First-principles data

Al$_{2}$As$_{3}$Ga (R3), using the Al$_{2}$GaP$_{3}$ cell parameters by r2SCAN => calculated minimum direct energy gap 2.026 eV
Hg2Pd3 (C2/m) by BEEF-vdW => volume per atom 18.2 Å^3/atom
AsKSn (R3m) by PBEsol => directionally averaged hole effective mass (harmonic mean) 0.306 m0, Voigt–Reuss–Hill shear modulus 18.14 GPa, E$_{VRH}$ 44.92 GPa, c$_{11}$ 61.03 GPa, c$_{12}$ 18.32 GPa
chalcopyrite-type CuN$_{2}$P, +2.4% uniaxial deformation along [001], cell otherwise fixed by AM05 => calculated minimum direct energy gap 2.006 eV
HfPtSr (P4/nmm) by WC => calculated electronic band gap 0.00 eV
AsCo$_{4}$La$_{2}$P$_{3}$ (Amm2) by MACE-MPA-0 (machine-learned potential) => lowest ω$_{opt}$(Γ) (< 0 if imaginary) 82.08 cm-1
SSn (Pnma) by HSE06 => calculated minimum direct energy gap 1.161 eV; vs measured: smallest direct gap 1.3 eV (orthorhombic, bulk)
CdS$_{2}$SeSn$_{2}$ (P3m1) by PET-MAD-S 1.6 (machine-learned potential) => c$_{44}$ 21.84 GPa, ν$_{H}$ 0.338, longitudinal wave speed c$_{L}$ in a polycrystal 3.801 km/s, transverse acoustic velocity v$_{T}$ in polycrystalline form 1.879 km/s, elastic Debye temperature θ$_{D}$ 217.5 K
Ge$_{5}$Sn$_{3}$ (Cm), +3% (001) biaxial strain, out-of-plane dimension fixed by r2SCAN => lowest ω$_{opt}$(Γ) (< 0 if imaginary) 47.20 cm-1
D022 Ni$_{3}$V by SevenNet-l3i5 (machine-learned potential) => volume per atom 11.1 Å^3/atom; vs measured: volume 11.31 Å³/atom (diffraction)
C$_{6}$SiSn (P3m1) by PBEsol => average DOS within approximately ±0.2 eV of the Fermi level 0.185 states/eV per atom
GeInTe (R$\bar{3}$m) by LDA => volume per atom 29.9 Å^3/atom
InSc$_{3}$Se$_{6}$Tl$_{2}$ (C2/m) by PBEsol (remark: without LO-TO splitting) => top zone-centre optical mode 267 cm-1
F$_{6}$PbW (Fm$\bar{3}$m) by MS-PBEl => calculated electronic band gap 0.00 eV
ZrNiSi2 (P4/nmm) by PET-OMat-S (machine-learned potential) => bulk modulus 134 GPa
Ge$_{2}$NiRu (P4/mmm) by LDA => volume per atom 12.8 Å^3/atom
CsI$_{6}$In$_{2}$La (R3), +1.6% (0001) biaxial strain, out-of-plane dimension fixed by rev-vdW-DF2 => calculated electronic band gap 2.07 eV
In$_{4}$S$_{2}$SeTe (R3m) by r²SCAN+D3(BJ) => volume per atom 29.5 Å^3/atom
Cd$_{2}$S$_{5}$SeZn$_{4}$ (P1), uniaxial strain ∥ [001]: +1% by PBEsol+D3 => calculated electronic band gap 1.74 eV
NiWO4 (P2/c), +3% biaxial strain in the (100) plane by BLYP+U (remark: not the ground state) => magnetization M 0.33 μ_B/atom
IrPt5 (P4/mmm) by r2SCAN => a-axis lattice constant 2.775 Å, lattice parameter c 11.77 Å, ρ$_{calc}$ 21.39 g/cm³, mean nearest-neighbour distance 2.749 Å, Ir–neighbour distance averaged over the 12 closest atoms 2.740 Å
CGeSi$_{2}$ (P6$_{3}$mc) by PBEsol => intrinsic resistivity at 300 K 46.8 micro-ohm cm
AsCa$_{2}$HgN (P4/mmm) by PBEsol => E$_{f}$ -0.67 eV atom⁻¹
CuPd$_{2}$Sn$_{4}$ (R$\bar{3}$m), at 1 gigapascals by r2SCAN (remark: without LO-TO splitting) => top zone-centre optical mode 219 cm-1
Ga2SbSe (P4/mmm) by HSE06 => calculated electronic band gap 0.00 eV
O$_{6}$Ti$_{2}$Zr (Cm), at 10 gigapascals by HSE06 => calculated electronic band gap 4.82 eV
B$_{4}$Ta (P6$_{3}$/mmc) by r2SCAN => intrinsic resistivity at 300 K 14.4 micro-ohm cm
CdMg$_{3}$Se$_{4}$ (R$\bar{3}$m) by r2SCAN (remark: without LO-TO splitting) => top zone-centre optical mode 322 cm-1
PbS$_{8}$Sn$_{3}$ (R$\bar{3}$) by r2SCAN (remark: doubtful: the gap is so narrow that the bands may be inverted) => m$_{e}$* 0.62 m0
Al$_{3}$CoCuNi (Amm2) by r2SCAN => average DOS within approximately ±0.2 eV of the Fermi level 0.464 states/eV per atom, direction-averaged Drude plasma frequency 5.131 eV, (ρλ)_avg over directions 10.70 10⁻¹⁶ Ω m²
Ta2W2Cu (C2/m) by HSE06 => average DOS within approximately ±0.2 eV of the Fermi level 0.538 states/eV per atom
BaLa$_{2}$Se$_{5}$Zn (I4/mcm), using the BaLa$_{2}$ZnS$_{5}$ cell parameters by HSE06 => calculated minimum direct energy gap 1.449 eV